DFT results

crystal & space group & case & method & remark & result & experimental value \\
\hline
delafossite PdCoO2 & R-3m & at 7.5 GPa & DFT-HSE06 & - & calculated band gap 0.00 eV & PdCoO2 (delafossite, R-3m) at ambient pressure: band gap 0 eV (metallic, no gap) \\
Na2CsNbO4 & I-42m & -2% biaxial strain in the (001) plane & DFT-PBEsol & - & static permittivity 6.5 & - \\
MgZn5O6 & P-3m1 & +1% uniaxial strain along [0001] & DFT-HSE06 & - & calculated smallest direct gap 3.093 eV & - \\
cesium chloride (CsCl2) & C2/m, no. 12 & - & DFT-HSE06 & - & calculated smallest direct gap 4.109 eV & - \\
tin silicide (Sn7Si3) & R3m, no. 160 & - & DFT-r2SCAN & - & volume 30.3 Å³ per atom & - \\
barium tin sulfide (Ba3SnS4) & Pmm2, no. 25 & pressure: 2 GPa & DFT-r2SCAN & - & volume 29.1 Å³ per atom & - \\
Zr2MnVPt4 & Cmmm & - & PET-OMat-S (machine-learned potential) & - & lowest optical phonon at the zone centre (negative if imaginary) 81.50 cm⁻¹ & - \\
selenium & P3221, no. 154 & - & r2SCANh & - & calculated band gap 1.93 eV & Se (grey selenium): band gap 1.8 eV (300 K) \\
manganese thiochromite & P-1, no. 2 & - & PET-OMat-S (machine-learned potential) & doubtful & shear modulus (Hill average) 35.07 GPa; Young's modulus (Hill average) 89.36 GPa; highest zone-centre vibration of the computed cell 327.4 cm⁻¹; Poisson's ratio (Hill average) 0.274; longitudinal speed of sound in a polycrystal 5.397 km/s; transverse speed of sound in a polycrystal 3.010 km/s & - \\
Mg3RhGa2 intermetallic & Immm, no. 71 & -2% [100] uniaxial strain & mTASK & - & density of states within about 0.2 eV of the Fermi level 0.407 states/eV per atom & - \\
radium strontium selenide (RaSr2Se3) & P-3m1, no. 164 & biaxially strained by +2% in the (11-20) plane & r2SCAN+D3(BJ)-ATM & - & static permittivity 11.7 & - \\
Cd2AlNO2 & Cmc21, no. 36 & - & DFT-PBEsol & without LO-TO splitting & top optical phonon 771 cm⁻¹ & - \\
Hf6PtAl2 intermetallic & P-62m, no. 189 & - & r2SCAN+SOC & - & density of states within about 0.2 eV of the Fermi level 0.745 states/eV per atom & - \\
Ca2SiTe4 & I-42m, no. 121 & - & GAM & - & lowest optical phonon at the zone centre (negative if imaginary) 22.37 cm⁻¹; mean electronic relative permittivity 4.815; long-wavelength refractive index (mean over directions) 2.194 & - \\
barium lanthanum neodymium nitride (Ba2LaNdN2) & P4mm, no. 99 & - & HSE12 & - & net moment 0.50 μB per atom & - \\
sodium gallium fluoride (Na2GaF5) & P4/mmm, no. 123 & - & DFT-PBEsol & - & energy of formation -2.63 eV per atom & - \\
yttrium indium bismuth oxide (Y6InBiO2) & Fm-3m, no. 225 & +1% [110] uniaxial strain & PET-OMAD-S (machine-learned potential) & - & volume 21.3 Å³ per atom & - \\
Hf2Zr2CN3 & Pmmm, no. 47 & - & DFT (LDA) & doubtful: it includes the strain energy of another functional's geometry & energy of formation -1.94 eV per atom & - \\
Co2NiRu5 intermetallic & I4/mmm, no. 139 & - & PET-OMat-S (machine-learned potential) & - & energy of formation 0.17 eV per atom & - \\
magnesium mercury zinc selenide (Mg3Hg2ZnSe6) & P3m1, no. 156 & - & DFT (LDA) & doubtful: the gap is so narrow that the bands may be inverted & mean electron mass 0.05 electron masses & - \\
calcium platinum silicide (CaPt3Si) & I4mm, no. 107 & - & HISS & - & calculated band gap 0.00 eV & - \\
CdYAsSe & R3m & - & HISS+SOC & - & calculated smallest direct gap 2.551 eV; hole mass (harmonic mean over directions) 1.407 m_e & - \\
Zr4NiRu & I422 & - & DFT-HSE06 & - & bulk modulus 130 GPa & - \\
Ge2Si2C & R3m & +2.4% biaxial strain in the (0001) plane & DFT-HSE06 & - & density of states within about 0.2 eV of the Fermi level 0.081 states/eV per atom; energy relative to the unstrained cell 11.91 meV/atom; mean in-plane stress, positive in tension 4.547 GPa & - \\